DFT results

Compound & Space group & System & Functional & Remark & Volume per atom [Å³ per atom] & experimental value \\
\hline
ordered Mg0.375Hg0.625S & R3m, no. 160 & - & DFT-PBEsol & - & 24 & - \\
RuInSe4 & P2_1/c, no. 14 & - & MACE-MPA-0 (machine-learned potential) & doubtful: it relaxed to a cell whose proportions differ from the given one's by over 8% & 22 & - \\
CH4N2Te & Pnma, no. 62 & - & PET-OMat-S+D3(BJ) (machine-learned potential) & - & 13 & - \\
Sn2Si5C6Ge & R3m, no. 160 & external pressure of 7.5 GPa & GFN1-xTB (tight binding) & - & 13 & - \\
Na9NTe3 & Pm-3m, no. 221 & - & DFT-PBEsol & - & 25 & - \\
C12H12Br4CuN2 & P-1, no. 2 & ε_biax = +1.6% in the (100) plane & rVV10 & - & 12 & unstrained C12H12Br4CuN2 (P-1): volume 12.62 Å³/atom (120 K, diffraction) \\
Mn2Au4Zn3 & C2/m, no. 12 & - & DFT-r2SCAN & - & 16 & - \\
RuCo6Ag3 & P3m1, no. 156 & - & DFT-PBEsol & - & 13 & - \\
SrMg2Ag & Cmcm & - & DFT-r2SCAN & - & 27 & - \\
kesterite-type Cu2ZnSnS4 & - & under uniaxial strain of -3.6% in the [110] direction & MACE-MPA-0+D3(BJ) (machine-learned potential) & - & 19 & unstrained Cu2ZnSnS4 (I-4): volume 20.02 Å³/atom (293 K, diffraction) \\
C24H12B2N4S4 & P-1, no. 2 & external pressure of 1 GPa & vdW-DF3-opt1 & - & 11 & C24H12B2N4S4 (P-1) at ambient pressure: volume 12.53 Å³/atom (173 K, diffraction) \\
MgCdZn2S4 & I-42m, no. 121 & ε_biax = +0.75% in the (001) plane & DFT-PBEsol & - & 21 & - \\